First-principles data

DFT-PBEsol predicts that a sheet of ZnSnBr6 (+4% biaxial strain in its plane) has an ionization energy of 7.24 eV.

DFT-PBEsol predicts that marcasite-type ruthenium diantimonide (Pnnm) has a cell volume per atom of 21.0 Å3/atom. In the lab, RuSb2 (Pnnm) shows a volume of 21.05 Å³/atom (diffraction).

HSE06@PBE predicts that disilicon dinitride oxide (Si₂N₂O) (Cmc2₁) (-1.2% biaxial strain parallel to (010)) has a calculated band gap of 6.72 eV.

DFT-PBEsol predicts that Ba₃ReH₇ (P6₃/mmc) (at the lattice parameters of Sr₃ReH₇) has an average distance from each atom to its closest neighbor of 2.026 angstrom and a mean distance between the Ba site and its first-shell neighbors of 2.632 angstrom.

DFT-PBEsol gives Zr2NSe (R-3m) a mass density of 7.293 g/cm3, an average distance from each atom to its closest neighbor of 2.402 angstrom, a cell parameter a of 3.436 angstrom, a c of 18.41 angstrom and an avg. NN distance at the Se site (6 neighbors) of 2.785 angstrom.

EAM (force field) predicts that PtCu2Al (R3m) has a lowest zone-center optical phonon frequency (negative if imaginary) of 52.34 1/cm.

DFT-PBEsol gives Ba₃ZrTi₂O₉ (Pmm2) an effective mass of electrons of 0.70 mₑ.

DFT-r2SCAN predicts that Ta₂Nb₂CN₃ (I4/mmm) (under 7.5 GPa pressure) has a DOS within ~0.2 eV of E_F of 0.436 states/eV per atom.

PET-MAD-S 1.6 (machine-learned potential) gives Hf₂MoN₃ (P3̄m1) a lowest zone-center optical phonon frequency (negative if imaginary) of 96.18 1/cm.

r2SCAN+SOC predicts that HfTi2N3 (P2/m) has a heat of formation of -1.90 eV atom⁻¹.

PET-OMat-S (machine-learned potential) gives K₂HgO₂ (I4/mmm) (-1% uniaxial strain parallel to [110]) a strain energy E_s of 0.262 meV/atom and a σ_uniaxial (tensile > 0) of -0.377 GPa.

DFT (LDA) gives TiNbGa2 (Pmmm) (-1.5% biaxial strain in the (001) plane) a cell volume per atom of 14.9 Å3/atom.